chalcopyrite BeSnP2 | HSE06 | electron Fermi-surface complexity factor calculated with the HSE06 hybrid functional 4 | minimum eigenvalue of the electron effective mass tensor at the HSE06 level 0.24 mₑ | HSE06 conduction-band effective mass in the heavy-mass direction 2.53 mₑ | smallest HSE06-calculated vertical energy difference between the electron band and the next band near the CB edge 0.13 eV | assured electron Fermi-surface complexity factor Nv*K* at the HSE06 level 4 | assured DOS mass md* for electrons from HSE06 0.87 mₑ
Ag3Al5 [Cm] | r2SCAN | crystal density 5.83 g cm⁻³ | formation energy with respect to competing phases 11 meV atom⁻¹ | crystal binding energy relative to isolated atoms 3.34 eV atom⁻¹ | DOS at the Fermi level 0.22 per eV per atom
rock-salt GaN | r2SCAN | magnetization M 0.00 μB per atom
Zn3In2F8 [R-3m] | r2SCAN | calculated band gap 3.03 eV
orthorhombic perovskite NdRhO3 | HSE06 (remark: 4f levels left out) | calculated smallest direct band-gap energy Eg,dir 2.29 eV
Ti3W13 [Amm2], (1 3 1)-oriented surface | r2SCAN | specific surface energy 3.54 J/m^2
Ba4Ag3Mn2O4Se4 [Ibam] | r2SCAN | modulus of elasticity in shear 37 GPa | Young's modulus 94 GPa
UTcC2 [Pnma] | r2SCAN | V/N 12.3 A^3/atom
MgVO3 [Cmcm] | r2SCAN | absolute ratio of negative- to positive-Grüneisen mode contributions to thermal expansion at 300 K, calculated with r²SCAN 72 % | r2SCAN full-QHA average linear CTE at 300 K 1.4 ppm/°C
Cd4BeIn2Te8 [I-4m2] | r2SCAN+rVV10 | modulus of elasticity in shear 16 GPa | Young's modulus 43 GPa
BiMnO3 [C2/c] | r2SCAN | magnetization M 0.80 μB per atom [observed: net moment = 0.78 μB/atom (at 5 K)]
MgHg2S3 [Imm2], temperature: 600, bands: hse06, carriers: electrons, doping: 19 | perturbation theory (r2SCAN) | ε∞ (AMSET input) 6.5
BiGaTeO6 [P312], gap: HSE06, wavelength: 589, pitch: 265, height: 471 | r2SCAN with the gap of HSE06, with independent particles | 589 nm refractive index (RI) of the film 2.15 | extinction coefficient k of the film at 589 nm 0.00
Cd2Sn2SbAs3 [C2] | r2SCAN+rVV10 | hyperbolic bandwidth 0.00 eV | chroma C* 4 | L* 67.2 | CIELAB a* 3 | b* color value (+ yellow, − blue) 1 | planar-surface αs 61 %
GaAl3N4 [Cm] | r2SCAN | incompressibility 208 GPa
Nb6GeC3 [P21/m] | r2SCAN | modulus of elasticity in shear 52 GPa | Young's modulus 144 GPa